According to r²SCAN+rVV10, ZnRh2O4 (zinc rhodium oxide) (Fd-3m) has a V/N of 10.9 A^3/atom. Experimentally, it has a volume of 11.12 Å³/atom (diffraction).